DFT results

Compound & Symmetry & Case & Theory & Remark & Result & expt. \\
\hline
In4TeSeS2 & P3m1 & - & SevenNet-l3i5+D3(BJ) (machine-learned potential) & - & shear modulus (Hill average) 10.92 GPa; Young's modulus (Hill average) 29.27 GPa; elastic constant C11 58.63 GPa; elastic constant C12 30.47 GPa; elastic constant C13 18.12 GPa; elastic constant C33 36.43 GPa & - \\
Cd7Pb & P4/mmm, tetragonal & - & PET-OMat-S (machine-learned potential) & - & shear modulus (Hill average) 3.72 GPa; Young's modulus (Hill average) 10.78 GPa; elastic constant C11 46.10 GPa; elastic constant C12 31.32 GPa; elastic constant C13 31.90 GPa; elastic constant C33 42.29 GPa & - \\
GaSb & F-43m & on the lattice of InSb & DFT-LDA & - & shear modulus (Hill average) 24.51 GPa; Young's modulus (Hill average) 51.83 GPa; elastic constant C11 45.96 GPa; elastic constant C12 6.28 GPa; elastic constant C44 28.24 GPa; Poisson's ratio (Hill average) 0.057 & unstrained GaSb (phase not stated): shear modulus 34.2 GPa (isotropic average); unstrained GaSb (zincblende, F-43m): Young's modulus 88 GPa (isotropic polycrystal average), Poisson's ratio 0.31 \\
hexagonal diamond silicon & P6_3/mmc, hexagonal & - & GFN1-xTB (tight binding) & - & shear modulus (Hill average) 44.65 GPa; Young's modulus (Hill average) 113.5 GPa; energy relative to the R-3 structure -160.0 meV/atom & Si (Fd-3m): shear modulus 64 GPa (300 K), Young's modulus 160 GPa (roughly) \\
B1 aluminum nitride & - & - & revPBE+D3(BJ) & - & shear modulus (Hill average) 256.6 GPa; Young's modulus (Hill average) 584.6 GPa; elastic constant C11 495.0 GPa; elastic constant C12 157.6 GPa; elastic constant C44 339.9 GPa & AlN (P63mc): shear modulus 131 GPa (ceramic, average over several tests, plate impact tests), Young's modulus 340 GPa \\
Pb2CGe & R3m, rhombohedral & - & PET-OMAD-S (machine-learned potential) & - & shear modulus (Hill average) 18.28 GPa; Young's modulus (Hill average) 48.97 GPa; elastic constant C11 70.89 GPa; elastic constant C12 37.20 GPa; elastic constant C13 38.48 GPa; elastic constant C33 90.26 GPa & - \\
ScGaN2 & P4/mmm, tetragonal & constrained to the ScAlN2 lattice & PW91 & - & shear modulus (Hill average) 164.8 GPa; Young's modulus (Hill average) 408.1 GPa; elastic constant C11 497.8 GPa; elastic constant C12 126.3 GPa; elastic constant C13 158.8 GPa; elastic constant C33 458.4 GPa & - \\
HfW3Mo2N6 & P-3m1, trigonal & - & MACE-MPA-0 (machine-learned potential) & - & shear modulus (Hill average) 181.6 GPa; Young's modulus (Hill average) 470.1 GPa; elastic constant C11 588.2 GPa; elastic constant C12 284.1 GPa; elastic constant C13 228.8 GPa; elastic constant C33 782.7 GPa & - \\
TaVCo6 & P-6m2 & - & SevenNet-l3i5 (machine-learned potential) & - & shear modulus (Hill average) 68.40 GPa; Young's modulus (Hill average) 187.8 GPa; elastic constant C11 345.9 GPa; elastic constant C12 209.8 GPa; elastic constant C13 184.9 GPa; elastic constant C33 366.4 GPa & - \\
B1 strontia & - & - & PET-OMAD-S (machine-learned potential) & - & shear modulus (Hill average) 55.85 GPa; Young's modulus (Hill average) 138.4 GPa; elastic constant C11 173.5 GPa; elastic constant C12 45.70 GPa; elastic constant C44 51.05 GPa & shear modulus 58.7 GPa, Young's modulus 142.3 GPa (300 K, Hill average of single-crystal elastic constants), C11 173 GPa (NaCl type, single crystal, 298 K), C12 46 GPa (298 K), C44 56 GPa (NaCl type, single crystal, 298 K, adiabatic) \\
barium iron tantalate (Ba2FeTaO6) & P4/mmm, tetragonal & - & PET-OMat-S (machine-learned potential) & not the ground state & shear modulus (Hill average) 91.60 GPa; Young's modulus (Hill average) 226.2 GPa; elastic constant C11 290.9 GPa; elastic constant C12 91.03 GPa; elastic constant C13 86.71 GPa; elastic constant C33 194.1 GPa & - \\
PbSi4C5 & R3m & - & DFT (PBE) & - & shear modulus (Hill average) 136.0 GPa; Young's modulus (Hill average) 324.6 GPa; elastic constant C11 380.2 GPa; elastic constant C12 88.10 GPa; elastic constant C13 51.44 GPa & - \\
NaEuGa6 & P4/mmm & - & MACE-MPA-0 (machine-learned potential) & - & shear modulus (Hill average) 22.00 GPa; Young's modulus (Hill average) 55.42 GPa; elastic constant C11 62.23 GPa; elastic constant C12 25.58 GPa; elastic constant C13 28.34 GPa; elastic constant C33 56.63 GPa & - \\
cubic germanium monosulfide & Fm-3m, cubic & - & SCAN & - & shear modulus (Hill average) 53.18 GPa; Young's modulus (Hill average) 127.8 GPa; elastic constant C11 190.7 GPa; elastic constant C12 11.63 GPa; elastic constant C44 37.00 GPa & - \\
Al6PAs2Sb3 & Pm & - & PET-MAD-S 1.6 (machine-learned potential) & - & shear modulus (Hill average) 33.15 GPa; Young's modulus (Hill average) 83.89 GPa & - \\
In2GaSb3 & I-4m2, tetragonal & - & PET-OMat-S+D3(BJ) (machine-learned potential) & - & shear modulus (Hill average) 20.53 GPa; Young's modulus (Hill average) 53.35 GPa; elastic constant C11 76.15 GPa; elastic constant C12 21.89 GPa; elastic constant C13 35.71 GPa; elastic constant C33 60.37 GPa & - \\